Calculated properties

formula; symmetry; case; method; volume per atom [A^3/atom]; lab value
rhombohedral Ag4SrSb2; R-3m; -; PBEsol; 22.5; volume = 23.19 Å³/atom (295 K, diffraction)
monoclinic BiSbSeTe2; P2/m; +1.5% uniaxial strain along [010]; rVV10; 33.3; -
thortveitite-type In2Si2O7; -; -; LDA; 11.7; volume = 11.89 Å³/atom (300 K, diffraction)
monoclinic La2InSbTe6; Cm; -; r2SCAN+D3(BJ); 36.9; -
tetragonal MoGaSb; I4mm; -; r2SCAN; 17.2; -
trigonal Be2Hg4Se5Te; P3m1; -; PBEsol; 25.5; -
monoclinic Zn6S3TeSe2; C2; -; PBEsol; 21.6; -
orthorhombic Al5Si; Cmmm; -; MACE-MPA-0 (machine-learned potential); 15.9; -
orthorhombic Nb4W3Al; Pmmm; -; r2SCAN; 16.8; -
rhombohedral Zn2Ga2O5; R3m; -; SevenNet-l3i5 (machine-learned potential); 11.4; -
Sn3Ge4C; P3m1; at 6 GPa; HISS; 21.9; -
zinc-blende BP; F-43m; -; AFQMC; 11.6; volume = 11.77 Å³/atom (diffraction)
hexagonal HfMoB4; P6/mmm; -; PET-OMAD-S (machine-learned potential); 9.1; -
Sc2S; P4/nmm; +1.5% biaxial strain in the (100) plane; r2SCAN+D3(BJ); 20.5; -
orthorhombic Au3Ag; Cmmm; -; r2SCAN; 17.5; -
monoclinic Cs2Na3LiP2; Pm; -; WC; 29.5; -